Q: What does r2SCAN meta-GGA give for C5H6O4 (space group No. 2)?
A: The Eg (r2SCAN, no SOC) is 4.14 eV.

Q: What does r2SCAN meta-GGA give for Fr2RbAt3 (space group P-3m1)?
A: The Eg (r2SCAN, no SOC) is 3.47 eV.

Task: estimate the r2SCAN meta-GGA result for AlCuBrCl3 (space group No. 1).
Answer: Eg (r2SCAN, no SOC) 3.16 eV
Experimentally, AlCuBrCl3 (alloy, P-42c) has an optical gap of 4.39 eV (diffuse reflectance onset).

Task: estimate the r2SCAN meta-GGA result for sodium lead uranium sulfide (Na2Pb2US6) (space group No. 12).
Answer: Eg (r2SCAN, no SOC) 0.95 eV

Q: What does r2SCAN meta-GGA give for barium tin telluride (BaSnTe2) (space group No. 14)?
A: The Eg (r2SCAN, no SOC) is 1.63 eV.

Task: estimate the r2SCAN meta-GGA result for calcium cadmium oxide (CaCd4O5) (space group No. 87).
Answer: Eg (r2SCAN, no SOC) 0.85 eV

Task: estimate the r2SCAN meta-GGA result for barium titanium nickel arsenide (BaTiNiAs2) (space group No. 119).
Answer: Eg (r2SCAN, no SOC) 0.09 eV

Task: estimate the r2SCAN meta-GGA result for strontium lanthanum platinum oxide (SrLa2PtO5) (space group No. 127).
Answer: Eg (r2SCAN, no SOC) 2.86 eV

Q: What does r2SCAN meta-GGA give for silver zirconium bromide (Ag2ZrBr6) (space group No. 148)?
A: The Eg (r2SCAN, no SOC) is 2.07 eV.

Task: estimate the r2SCAN meta-GGA result for BaNb2V2O11 (space group R-3m).
Answer: Eg (r2SCAN, no SOC) 2.62 eV

Q: What does r2SCAN meta-GGA give for ZnIn2Se4 (space group R3m)?
A: The Eg (r2SCAN, no SOC) is 0.33 eV.
Measurements on ZnIn2Se4 (phase not stated) find a band gap of 1.82 eV (single crystal, photoelectric measurements).

Task: estimate the r2SCAN meta-GGA result for Ba4AsS2Br (space group No. 10).
Answer: Eg (r2SCAN, no SOC) 0.59 eV

Q: What does r2SCAN meta-GGA give for potassium magnesium oxide (K6MgO4) (space group No. 186)?
A: The Eg (r2SCAN, no SOC) is 2.24 eV.

Q: What does r2SCAN meta-GGA give for NaNF (space group No. 14)?
A: The Eg (r2SCAN, no SOC) is 4.55 eV.

Q: What does r2SCAN meta-GGA give for cesium sodium bromide (CsNa4Br5) (space group No. 12)?
A: The Eg (r2SCAN, no SOC) is 4.70 eV.

Task: estimate the r2SCAN meta-GGA result for cesium sodium beryllium fluoride (Cs3NaBe2F8) (space group No. 164).
Answer: Eg (r2SCAN, no SOC) 7.80 eV

Q: What does r2SCAN meta-GGA give for cesium calcium bromide (Cs4CaBr6) (space group No. 167)?
A: The Eg (r2SCAN, no SOC) is 5.04 eV.

Q: What does r2SCAN meta-GGA give for Ag6SbAsS6 (space group No. 146)?
A: The Eg (r2SCAN, no SOC) is 1.25 eV.

Q: What does r2SCAN meta-GGA give for Ca3Te2Se (space group P-3m1)?
A: The Eg (r2SCAN, no SOC) is 1.89 eV.

Q: What does r2SCAN meta-GGA give for sodium barium silicide (Na2BaSi4) (space group No. 46)?
A: The Eg (r2SCAN, no SOC) is 1.30 eV.

Q: What does r2SCAN meta-GGA give for YSb3Te6 (space group No. 11)?
A: The Eg (r2SCAN, no SOC) is 0.49 eV.

Q: What does r2SCAN meta-GGA give for RbInO (space group C2/m)?
A: The Eg (r2SCAN, no SOC) is 0.89 eV.

Task: estimate the r2SCAN meta-GGA result for Rb7K5O6 (space group Amm2).
Answer: Eg (r2SCAN, no SOC) 0.98 eV

Task: estimate the r2SCAN meta-GGA result for barium silver arsenide (BaAgAs) (space group No. 187).
Answer: Eg (r2SCAN, no SOC) 0.22 eV

Q: What does r2SCAN meta-GGA give for Ca2CrN3 (space group P-1)?
A: The Eg (r2SCAN, no SOC) is 1.02 eV.

Q: What does r2SCAN meta-GGA give for C3H8MgN2O6 (space group No. 19)?
A: The Eg (r2SCAN, no SOC) is 5.50 eV.

Q: What does r2SCAN meta-GGA give for potassium gold arsenide (K5AuAs2) (space group No. 194)?
A: The Eg (r2SCAN, no SOC) is 0.79 eV.

Q: What does r2SCAN meta-GGA give for ZnLi2At4 (space group No. 121)?
A: The Eg (r2SCAN, no SOC) is 2.88 eV.

Task: estimate the r2SCAN meta-GGA result for C4H6HgN8S2 (space group No. 14).
Answer: Eg (r2SCAN, no SOC) 2.95 eV

Q: What does r2SCAN meta-GGA give for NaLa(SO4)2·H2O (space group P3121)?
A: The Eg (r2SCAN, no SOC) is 5.59 eV.

Q: What does r2SCAN meta-GGA give for cesium iridium zinc hydride (CsIrZnH6) (space group No. 149)?
A: The Eg (r2SCAN, no SOC) is 3.14 eV.

Q: What does r2SCAN meta-GGA give for NaAlW2O8 (space group C2/c)?
A: The Eg (r2SCAN, no SOC) is 4.99 eV.